| Crystal | Space group | System | experiment | Functional | Remark | Result |
|---|---|---|---|---|---|---|
| La3TaO7 | C2221 | - | - | r2SCAN+rVV10 | doubtful | ΔEf -3.7 eV atom⁻¹ |
| L12 MnPt3 | Pm-3m | - | volume 14.80 Å³/atom (diffraction) | HSE06 | - | mean atomic volume 15 Å^3/atom |
| CaMgRh2N2 | Fmmm | - | - | PBEsol | - | ΔEf -0.4 eV atom⁻¹ |
| ZrCu2Ga | Fm-3m | - | - | HSE06 | - | mean atomic volume 15 Å^3/atom |
| FrKI2 | R-3m | (0001) in-plane biaxial strain of -1.5% | - | HSE06+BSE | - | real part of the complex refractive index at 589 nm with excitonic effects 1.948 |
| La4Ag2O | I4/mmm | in the La4Cu2O lattice | - | r2SCAN | - | DOS near EF (about ±0.2 eV) 0.640 states/eV per atom |
| Sn4HfS4Se6 | P3m1 | - | - | r2SCAN+D3(BJ) | - | softest optical mode frequency at q = 0 (negative if unstable) 12.75 cm^-1 |
| Pb3Cd2S2Se3 | R3m | - | - | r2SCAN | doubtful | softest optical mode frequency at q = 0 (negative if unstable) 33.31 cm^-1 |
| NaLiTe | F-43m | - | NaLiTe (Pnma): volume 25.07 Å³/atom (diffraction) | rSCAN | - | mean atomic volume 28 Å^3/atom |
| In4GaAsSb4 | Imm2 | (001) in-plane biaxial strain of -1.2% | - | PET-OMat-S (machine-learned potential) | - | elastic strain energy 1.742 meV atom⁻¹; average in-plane normal stress (+ tensile, − compressive) -0.696 GPa |
| Sr2CuO3 | Immm | - | volume 14.54 Å³/atom (diffraction) | HSE06 | - | mean atomic volume 14 Å^3/atom |
| RbNa2H3 | Immm | +1.5% uniaxial strain along [001] | - | HSE06 | - | softest optical mode frequency at q = 0 (negative if unstable) 72.20 cm^-1 |